Zinc substituting for aluminum (Zn<sub>Al</sub>) (site 1 of 2) in monoclinic yttrium scandium aluminum nitride (YScAl<sub>2</sub>N<sub>4</sub>) (No. 10) (1 in 8) was studied in HSE06, where its calculated largest gap near E<sub>F</sub> equals 1.791 eV and its calculated energy separation between the highest filled and lowest empty states equals 0.000 eV.

PbGe3 (Cmcm) was studied in PBE, where its V/N equals 28 Å3/atom.

A thin (110)-oriented layer of indium(III) phosphide (about 10 Å thick) was studied in HSE06@PBE, where its CBM depth below vacuum equals 3.9 eV.

A neutral oxygen vacancy (V<sub>O</sub>) in calcite-type gallium borate (40-atom cell, from the pure elements) was studied in LDA (remark: doubtful: it includes the strain energy of another functional's geometry), where its defect formation energy equals 6.6 eV.

monoclinic Ti<sub>4</sub>CN<sub>3</sub> (No. 12) was studied in SevenNet-0 (machine-learned potential), where its frequency of the lowest Γ-point optical mode (negative values denote imaginary frequencies) equals 138.7 cm^-1.

A (10-10)-oriented surface of wurtzite zinc telluride (No. 186) (11.3 Å film) was studied in PBE, where its specific surface energy equals 0.2 J/m2. Experimentally, ZnTe (F-43m) has a surface energy of 0.56 J/m² ((110) face, fracture energy, fracture experiments).

A (11-20)-oriented surface of trigonal Sn<sub>2</sub>Si<sub>3</sub>C<sub>4</sub>Ge (No. 156) (3.4 Å film) was studied in r2SCAN, where its valence band maximum below the vacuum level equals 4.9 eV.

A (11-20)-oriented surface of rhombohedral ordered Mg<sub>2</sub>Si<sub>0.5</sub>Ge<sub>0.5</sub> (No. 166) (11.2 Å film) was studied in PBE, where its CBM depth below vacuum equals 3.8 eV.

Within PBE, rhombohedral indium gallium aluminum arsenide (In<sub>2</sub>Ga<sub>2</sub>AlAs<sub>5</sub>) (No. 160) is found to have a formation energy from the elements of -0.3 eV per atom.

Within MACE-MPA-0 (machine-learned potential), a (11-20)-oriented surface of rhombohedral ordered Cd<sub>0.5</sub>Zn<sub>0.5</sub>Se (No. 160) (8.4 Å film) is found to have a specific surface energy of 0.2 J/m2.

Within PBEsol, Ge2N2O (Cmc21) is found to have a calculated band gap of 2.7 eV.

The (11-20) surface of KCrS2 (R-3m) (5.4 Å film) was studied in PBEsol, where its largest atomic spin magnetic moment equals 2.632 Bohr magnetons.

A sheet of As (Cmce) (1 layer) was studied in LDA, where its calculated minimum vertical band gap equals 0.783 eV. Measurements on bulk As (orthorhombic, Cmce) find a band gap of 0.3 eV (approximate, electrical gap, conductivity vs temperature).

Within PBE0@PBE, a (010)-oriented surface of ferroelectric sodium nitrite (10.8 Å film) is found to have a CBM depth below vacuum of 3.2 eV.

Within vdW-DF-cx, a (0001)-oriented surface of ilmenite-type cadmium metastannate (15.0 Å film) (remark: doubtful: it includes the strain energy of another functional's geometry) is found to have a specific surface energy of 0.9 J/m2.

Within PBE, a (001)-oriented surface of monoclinic molybdenum cobalt sulfide (Mo<sub>2</sub>CoS<sub>4</sub>) (No. 12) (5.4 Å film) is found to have a specific surface energy of 1.6 J/m2.

The (010) surface of Sb2SeTe2 (C2/m) (4.2 Å film) was studied in PET-MAD-S 1.6+D3(BJ) (machine-learned potential), where its specific surface energy equals 0.3 J/m2.

tetragonal molybdenum iron aluminum carbide (Mo<sub>3</sub>Fe<sub>3</sub>Al<sub>2</sub>C<sub>2</sub>) (No. 115) was studied in r2SCAN (remark: doubtful: it includes the strain energy of another functional's geometry), where its formation energy from the elements equals 0.0 eV per atom.

Within HSE06, rhombohedral ordered InP<sub>0.5</sub>As<sub>0.5</sub> (No. 160) is found to have a calculated band gap of 0.6 eV.

Within PBE, a (100)-oriented surface of alpha-PbO2-type titania (9.2 Å film) is found to have an average nearest-neighbor distance ⟨d<sub>NN</sub>⟩ of 1.847 Å, an extent of the slab's atomic coordinates along the surface normal of 8.938 Å and a closest atom–atom distance of 1.779 Å.

Within PBEsol, a (010)-oriented surface of orthorhombic molybdenum diphosphide (No. 36) (11.1 Å film) is found to have an average nearest-neighbor distance ⟨d<sub>NN</sub>⟩ of 2.268 Å, an extent of the slab's atomic coordinates along the surface normal of 10.08 Å and a closest atom–atom distance of 2.154 Å.

A free-standing 2D crystal of rhombohedral ordered In<sub>0.5</sub>Ga<sub>0.5</sub>S (No. 160) (1 layer) was studied in LDA (remark: doubtful), where its CBM depth below vacuum equals 4.3 eV.

Within LDA, a (110)-oriented surface of c-boron nitride (3.8 Å film) is found to have a valence band maximum below the vacuum level of 6.5 eV.

cubic silver(I) oxide was studied in PBE, where its V/N equals 19 Å3/atom. Experiment gives Ag2O (Pn-3m) a volume of 17.50 Å³/atom (diffraction).